DFT results

VMn<sub>2</sub>S<sub>4</sub> (P-1, #2)
functional: HSE06+D3
volume per atom: 17.6 Å³ per atom

Fe<sub>2</sub>CdTe<sub>4</sub> (Pmn2<sub>1</sub>, #31)
functional: r2SCAN meta-GGA
bulk modulus K: 25 GPa

Ni<sub>4</sub>Co<sub>3</sub>B<sub>3</sub> (P6<sub>3</sub>mc, #186), (21-30) face
functional: r2SCAN meta-GGA
γ<sub>surf</sub>: 2.57 J m-2

Cd<sub>4</sub>CuO<sub>5</sub> (P-1, #2)
functional: r2SCAN+U
decomposition energy (negative if stable): 62 meV atom⁻¹

Mn<sub>3</sub>MoSm<sub>2</sub>Ge<sub>4</sub> (P-4m2, #115), (001) face
functional: r2SCAN meta-GGA
γ<sub>surf</sub>: 1.35 J m-2

SnBe<sub>4</sub>S<sub>4</sub> (P-3m1, #164)
functional: r2SCAN+rVV10
E<sub>f</sub>: -0.87 eV atom⁻¹

Al<sub>2</sub>Cr<sub>3</sub>Ge (P-3m1, #164)
functional: r2SCAN meta-GGA
crystallographic density D<sub>x</sub>: 5.28 g/cm3
decomposition energy (negative if stable): 92 meV atom⁻¹
cohesive energy: 3.66 eV atom⁻¹
D(E<sub>F</sub>): 0.42 per eV per atom

antifluorite Na<sub>2</sub>O
functional: SCAN
volume per atom: 13.7 Å³ per atom
experimental value: volume = 14.25 Å³/atom (diffraction)

WGa<sub>3</sub>N<sub>5</sub> (Pca2<sub>1</sub>, #29)
functional: r2SCAN meta-GGA
volume per atom: 10.8 Å³ per atom

AlV<sub>4</sub>C<sub>4</sub> (I4/m, #87), (130) face
functional: DFT (PBEsol)
work function: 4.15 eV

Zr<sub>3</sub>Se<sub>5</sub> (Cc, #9)
functional: r2SCAN+rVV10
crystallographic density D<sub>x</sub>: 5.76 g/cm3
decomposition energy (negative if stable): 0 meV atom⁻¹
cohesive energy: 5.52 eV atom⁻¹
D(E<sub>F</sub>): 0.46 per eV per atom

Sn<sub>4</sub>AlCsS<sub>10</sub> (P-1, #2)
functional: r2SCAN+rVV10
bulk modulus K: 34 GPa

CrWZr<sub>2</sub>B<sub>2</sub>N<sub>2</sub> (Amm2, #38), no spin
functional: r2SCAN meta-GGA
E<sub>f</sub>: -1.16 eV atom⁻¹

Nb3TeI6Br (P3m1)
functional: rev-vdW-DF2
E<sub>f</sub>: -0.59 eV atom⁻¹

chalcopyrite BeSiAs<sub>2</sub>
functional: r2SCAN+rVV10
volume per atom: 18.8 Å³ per atom

chalcopyrite AlInAs<sub>2</sub> (I-42d, #122)
functional: HSE06 hybrid DFT
calculated energy gap: 1.57 eV

Pt2ZnAl (I4/mmm)
functional: r2SCAN meta-GGA
rigidity modulus: 79.2 GPa
Young modulus: 211 GPa

TaHfN<sub>3</sub> (Pnma, #62)
functional: r2SCAN meta-GGA
crystallographic density D<sub>x</sub>: 11.70 g/cm3
decomposition energy (negative if stable): 49 meV atom⁻¹
cohesive energy: 7.24 eV atom⁻¹

CuCF6 (P21)
functional: r2SCAN+rVV10
crystallographic density D<sub>x</sub>: 3.31 g/cm3
decomposition energy (negative if stable): 17 meV atom⁻¹
cohesive energy: 4.10 eV atom⁻¹

Ir<sub>9</sub>MnMo<sub>2</sub> (R-3m, #166)
functional: r2SCAN+rVV10
crystallographic density D<sub>x</sub>: 19.31 g/cm3
decomposition energy (negative if stable): 27 meV atom⁻¹
cohesive energy: 7.28 eV atom⁻¹
D(E<sub>F</sub>): 0.75 per eV per atom

PtNiDyO<sub>4</sub> (P-1, #2)
functional: r2SCAN+U
remark: 4f moments left out
maximum local magnetic moment: 1.67 Bohr magnetons
volume magnetization μ<sub>0M</sub>: 0.25 T
Fermi-level spin polarization magnitude: 80 %
ferromagnetic stabilization energy relative to the lowest competing magnetic order: 5 meV per magnetic atom

ZnCrTe2 (I-42d)
functional: r2SCAN+rVV10
crystallographic density D<sub>x</sub>: 5.32 g/cm3
decomposition energy (negative if stable): 163 meV atom⁻¹
cohesive energy: 2.91 eV atom⁻¹
D(E<sub>F</sub>): 0.35 per eV per atom

Ti5SiSb2H2 (I4/mcm)
functional: r2SCAN meta-GGA
crystallographic density D<sub>x</sub>: 6.04 g/cm3
cohesive energy: 4.45 eV atom⁻¹
D(E<sub>F</sub>): 0.583 per eV per atom

W2CuSn (Pmm2)
functional: r2SCAN meta-GGA
E<sub>f</sub>: 0.08 eV atom⁻¹